First-principles data

formula  symmetry  functional  result  experiment
LiAcNI  #160  r2SCAN+rVV10  magnitude of CQ(I) 153 MHz; highest zero-field quadrupole resonance frequency of the I nuclei 45.9 MHz  -
Ce6ZnSi2S14  P3  r²SCAN  Ce 5d orbital occupancy per atom 1.7; Ce 4f orbital occupancy per atom 1.2; VBM-referenced center of mass of the occupied Ce 4f partial DOS -0.29 eV; Zn 3d orbital occupancy per atom 10; VBM-referenced center of mass of the occupied Zn 3d partial DOS -7.31 eV; Si 3p orbital occupancy per atom 2.1  -
Ba2YNbO6  Fm-3m  r²SCAN  shear modulus μ 84.9 GPa; Young's modulus 214 GPa; lateral contraction ratio ν 0.26; crystallographic density Dx 6.06 g/cc; K 148 GPa; universal anisotropy 0.22  Young's modulus 217 GPa (nanoindentation), density 6.11 g/cm³
Pd6In2P  #189  r²SCAN  average atomic basin volume of palladium from Bader analysis 16.8 Å3; average atomic basin volume of indium from Bader analysis 15.4 Å3; average atomic basin volume of phosphorus from Bader analysis 12.1 Å3  -
K2NaNpO5  #71  r²SCAN  calculated Eg^dir (with SOC) 0.98 eV  -
Li2TlF5  #63  HSE06  calculated minimum direct band gap 4.87 eV; calculated E_gap with SO coupling 4.83 eV; calculated Eg^dir (with SOC) 4.86 eV  -
Pb2HfS4  Pbam  r2SCAN + SOC  SOC-induced valence-band spin splitting 0.00 meV; valence-band spin-splitting strength αv 0.00 eV Å; conduction-band spin splitting Δc 0.00 meV; conduction-band spin-splitting coefficient α 0.00 eV Å  -
PdPt14Sb  #65  r²SCAN  average atomic basin volume of palladium from Bader analysis 14.2 Å3; average atomic basin volume of platinum from Bader analysis 15.9 Å3; average atomic basin volume of antimony from Bader analysis 14.7 Å3  -